First-principles data

[r2SCAN+rVV10] In(OH)F2 [Pnma]: orientation-averaged dn/dp = 4.96 10⁻³ per GPa, stress-optical constant C_max = 8.52 per TPa, maximum acousto-optic figure of merit M_2 for longitudinal waves = 3.10 10⁻¹⁵ s³/kg, largest Brillouin scattering figure of merit n⁷p²/ρv = 76.4 10⁻⁹ m² s/kg
[r2SCAN] Zn2PoO3Br2 [Pccn]: high-frequency dielectric constant ε_∞ = 4.19
[r2SCAN] CdSnI₄ [R-3m]: m*_DOS,e = 0.99 m_0, m*_e along the lightest axis = 0.45 m_0, heaviest principal electron mass = 0.59 m_0, interband spacing to the next-higher band at the electron band edge = 0.20 eV, m*_DOS,h = 3.70 m_0, hole effective mass in the lightest direction = 1.41 m_0
[isotropic Eliashberg theory in PBEsol] La₂N [R-3m]: isotropic Eliashberg T_c = 1.2 K
[r2SCAN+rVV10] CsSrBi [P4/nmm]: volume = 49.1 Å^3/atom
[r2SCAN] Mn₃As₂ [Pn-3m]: E_f = -0.33 eV/atom
[r2SCAN] Sr3Cd2 [P4/mbm]: volume = 38.5 Å^3/atom
[r2SCAN+D4] Sb₂O₂(SO₄) [C2]: volume = 15.4 Å^3/atom
[r2SCAN] tin selenide [Pmn2₁]: E_f = -0.44 eV/atom; vs experiment: SnSe (Pnma): formation enthalpy = -88.7 kJ/mol (298.15 K)
[r2SCAN] Ca3SnN [Pm-3m]: RMS Fermi velocity v_F,rms = 3.73 10⁵ m/s
[r2SCAN+rVV10] LaRhC2 [Amm2]: volume = 14.9 Å^3/atom
[vdW-DF-cx] ordered TeI₀.₅Cl₀.₅ [R3m]: density ρ = 5.37 g cm⁻³
[r2SCAN] MoAlSi [P4/nmm]: computed energy band gap = 0.00 eV
[r2SCAN] TiSnO₄ [Pnc2]: E_f = -2.57 eV/atom
[linear response in PBEsol] beta-LiPb: electron-phonon mass enhancement parameter λ = 0.81
[HSE06] Cs2NaBiCl6 [P-3m1]: computed energy band gap = 4.63 eV; vs experiment: Cs2NaBiCl6 (Fm-3m): optical gap = 3.1 eV (powder, diffuse reflectance)